Simulation summary

MACE-MPA-0 (machine-learned potential) run on GaInAsSb (P3m1), -1.2% biaxial strain in the (0001) plane finished: cell volume per atom = 30 Å3/atom
MACE-MPA-0+D3(BJ) (machine-learned potential) run on SiS2-type BeI₂ finished: cell volume per atom = 32 Å3/atom; vs experimental value: volume = 34.29 Å³/atom (diffraction)
LDA run on L12 NiPt₃ finished: cell volume per atom = 14 Å3/atom
GGA-PBE run on Fe₂BiTiO₆ (R3) finished: cell volume per atom = 12 Å3/atom
RPBE run on TaNaO₃ (R-3) finished: cell volume per atom = 14 Å3/atom; vs experimental value: TaNaO3 (Pnma): volume = 11.74 Å³/atom (diffraction)
PET-OMat-S (machine-learned potential) run on Ti₃SiGe₄ (P-43m) finished: cell volume per atom = 25 Å3/atom
GGA-PBE run on In₄Te₂SeS (Fmm2), at 4 GPa finished: cell volume per atom = 27 Å3/atom
MACE-MPA-0 (machine-learned potential) run on Ru₂CoHf₃B₃ (Amm2), -1% biaxial strain in the (100) plane finished: cell volume per atom = 13 Å3/atom